Computed values

[r2SCAN+rVV10] WNbO2Br4 (space group Cm, No. 8): computed electronic band gap = 0.0 eV
[r2SCAN+D4] TaHg3OF5 (space group P1, No. 1): computed electronic band gap = 2.2 eV
[HSE06 hybrid DFT] TiNa4S4 (space group I-42m, No. 121): computed electronic band gap = 3.6 eV
[HSE06 hybrid DFT] GaReSi (space group P4/nmm, No. 129): computed electronic band gap = 0.7 eV
[DD-r2SCANH with spin-orbit coupling] ZrSnO3 (space group R3m): computed electronic band gap = 4.3 eV
[GW (G₀W₀@r2SCAN)] Sn2OF2 (space group C2/m, No. 12), start: r²SCAN: computed electronic band gap = 4.4 eV
[HSE06 hybrid DFT] Ag3TeI (space group Pmmn, No. 59): computed electronic band gap = 0.8 eV
[HSE06 hybrid DFT] BaBeGeO4 (space group Cm): computed electronic band gap = 5.8 eV
[optB86b-vdW] indium sulfide (In2S3) (space group P-3m1, No. 164): computed electronic band gap = 0.7 eV; vs expt.: In2S3 (β, I41/amd): band gap 2.1 eV (indirect)
[r2SCAN meta-GGA] Al2Y2Ca (space group Pmmn, No. 59): computed electronic band gap = 0.0 eV
[HSE06 hybrid DFT] Ba2HfTiO6 (space group Fm-3m): computed electronic band gap = 4.0 eV; vs expt.: BaHf0.5Ti0.5O3 (alloy, amorphous): optical gap 4.6 eV (film, spectroscopic ellipsometry)
[HSE06 hybrid DFT] delafossite CuBO2: computed electronic band gap = 3.0 eV
[DD-r2SCANH with spin-orbit coupling] Tl4BSe3Br (space group R3m, No. 160): computed electronic band gap = 2.0 eV
[r2SCAN meta-GGA] Co3YB2 (space group P6/mmm, No. 191), NSP calculation: computed electronic band gap = 0.0 eV; vs expt.: Co3YB2 (P6/mmm): band gap 0 eV (a metal, no gap)
[DFT (PBEsol)] CoTe2 (space group Pnnm): computed electronic band gap = 0.0 eV; vs expt.: band gap 0 eV (a metal, no gap)
[r2SCAN+rVV10] cubic double perovskite cesium silver indium bromide: computed electronic band gap = 0.7 eV; vs expt.: optical gap 2.36 eV (powder, diffuse reflectance)